Simulation summary

PbTi2O6 (space group C2/m, no. 12) by HSE06 hybrid DFT -> calculated electronic band gap 2.23 eV
fcc iridium by r2SCAN meta-GGA -> ⟨γ⟩_Wulff 2.683 J/m2, Wulff shape flatness 1, elongation ratio of the Wulff shape 1, equilibrium morphology sphericity 0.92, E_form (5 nm NP) 0.310 eV atom⁻¹
pyrite-type rhodium ditelluride, (2 1 0)-oriented surface by r2SCAN+rVV10 -> workfunction 4.79 eV
trigonal tellurium by r2SCAN+rVV10 -> compression modulus 25 GPa [expt.: bulk modulus = 23 GPa (298 K)]
MgHgSe2 (space group I-42d) by HSE06 hybrid DFT -> calculated electronic band gap 1.65 eV
CdAsP (space group I212121, no. 24) by HSE06 hybrid DFT -> formation energy from the elements -0.13 eV atom⁻¹
Ba8TiW16O51(TeO3)7 (space group Cm, no. 8) by r2SCAN meta-GGA -> formation energy from the elements -2.35 eV atom⁻¹
Tl3TaSe2S2 (space group P-421m, no. 113) by r2SCAN+rVV10 -> formation energy from the elements -0.74 eV atom⁻¹
InSb2Se4 (space group R-3m, no. 166), (0001)-oriented surface by r2SCAN+rVV10 -> workfunction 4.78 eV
CdZn2Te3 (space group Imm2, no. 44), (1 0 0)-oriented surface by r2SCAN meta-GGA -> surface energy γ 0.30 J/m2
Cu2Al2Te3Se (space group C2), (101) surface by r2SCAN+rVV10 -> surface energy γ 0.56 J/m2
Eu2H3I (space group P-3m1, no. 164) by r2SCAN+rVV10 (remark: the magnetic order is undecided) -> net magnetization 2.33 μ_B/atom
HgCo(SeCN)4 (cobalt mercury selenocyanate) (space group I-4, no. 82) by r2SCAN+rVV10 -> crystal density 3.96 g/cm3, energy relative to the most stable decomposition products 383 meV per atom, cohesion energy 4.50 eV atom⁻¹
monoclinic strontium aluminate by DD-RSH-CAM with spin-orbit coupling -> calculated electronic band gap 8.28 eV [expt.: optical gap = 6.5 eV (onset of fundamental absorption in VUV spectra)]
Ti5Si3C (space group P63/mcm), (11-22) surface by the study of adsorption in HSE06 (starting from r2SCAN's structures) -> hydrogen adsorption energy calculated with the HSE06 hybrid functional -1.032 eV
CaLa2Sb2 (space group I4/mmm, no. 139) by r2SCAN+rVV10 -> average volume per atom 33.2 A^3/atom